Computed values

When MgZnO2 (alloy, P63mc) is measured, the band gap is 4.5 eV (film). MgZnO₂ (Cm) (2 GPa) was studied in HSE06@PBE, where its calculated lowest direct bandgap equals 3.781 eV.

Within LDA, Al₄P₃As (I-42m) (remark: without LO-TO splitting) is found to have a highest Γ-point phonon frequency of 438 cm^-1.